With PBEsol, we obtain for Fe4CoNi3 (P4mm) (+1% biaxial strain in the (100) plane) a volume per atom of 10.9 Å³ per atom.

Calculations on SnGa4Ca5 (P4/mmm, #123) with LDA yield a volume per atom of 23.1 Å³ per atom.

With BEEF-vdW, we obtain for ZnBeCu4Ge2Se6Te2 (Pm, #6) (+1.6% equibiaxial strain in (001)) a volume per atom of 24.2 Å³ per atom.

With r²SCAN, we obtain for MgB2GeO6 (R-3, #148) a volume per atom of 8.7 Å³ per atom.

With PBEsol, we obtain for KMnCl3 (Pm-3m) (-3% biaxial strain in the (111) plane) a volume per atom of 23.1 Å³ per atom.

With PBEsol, we obtain for NbMo2Ge2 (P4/mbm, #127) a volume per atom of 15.5 Å³ per atom.

With CHGNet 0.3.0 (machine-learned potential), we obtain for NiSr3N2O (P4/mmm, #123) (+1.5% equibiaxial strain in (001)) a volume per atom of 18.7 Å³ per atom.

Calculations on NiSi2 (Pnnm) with GFN1-xTB (tight binding) yield a volume per atom of 15.5 Å³ per atom. When NiSi2 (Fm-3m) is measured, the volume is 13.17 Å³/atom (diffraction).

With PET-OMat-S (machine-learned potential), we obtain for Au3AgNb6 (Amm2, #38) a volume per atom of 18.0 Å³ per atom.

With HSE06+D3, we obtain for GaInTe3 (Cmc2_1, #36) a volume per atom of 32.3 Å³ per atom.

Calculations on rock-salt HgS (Fm-3m, #225) with HSE12s yield a volume per atom of 20.9 Å³ per atom. As measured, HgS (F-43m) has a volume of 25.05 Å³/atom (diffraction).

With PET-OMAD-S (machine-learned potential), we obtain for Ag8Sn (I4/mmm) a volume per atom of 17.3 Å³ per atom.

With LDA, we obtain for PdCs2TeO6 (P-3m1, #164) a volume per atom of 17.8 Å³ per atom.

With r²SCAN, we obtain for Pt3Nb (P2_1/m, #11) (-3.6% equibiaxial strain in (010)) a volume per atom of 15.1 Å³ per atom. Experiment gives unstrained Pt3Nb (P21/m) a volume of 15.35 Å³/atom (diffraction).

With PET-OMat-S (machine-learned potential), we obtain for Ni7Fe2 (P-62m, #189) (+2.4% equibiaxial strain in (10-10)) a volume per atom of 11.4 Å³ per atom.

With MACE-MPA-0 (machine-learned potential), we obtain for Pt3IrGe4 (C2/m) a volume per atom of 17.0 Å³ per atom.